Calculated properties

NiFe2O4 [P4122], temperature: 300; r2SCAN+U (remark: without scattering by spins); phonon thermal conductivity κ_ph in the direction where it is highest, from the Boltzmann equation with r2SCAN+U at 300 K 28.14 W/mK; average lattice thermal conductivity of the isotopically pure crystal at 300 K (BTE, r2SCAN+U) 27.01 W/mK; lattice thermal conductivity along the a axis at 300 K from the Boltzmann transport equation with r2SCAN+U 26.10 W/mK; b-axis κ_L at 300 K from the phonon BTE with r2SCAN+U 26.10 W/mK; lattice thermal conductivity along the c axis at 300 K (BTE, r2SCAN+U) 28.14 W/mK [measured: NiFe2O4 (Fd-3m): thermal conductivity = 12.3 W/(m K) (polycrystal, 93.3% dense, 300 K, laser flash diffusivity); NiFe2O4 (inverse spinel, Fd-3m): thermal conductivity = 3.8 W/(m K) (298 K, approximate value)]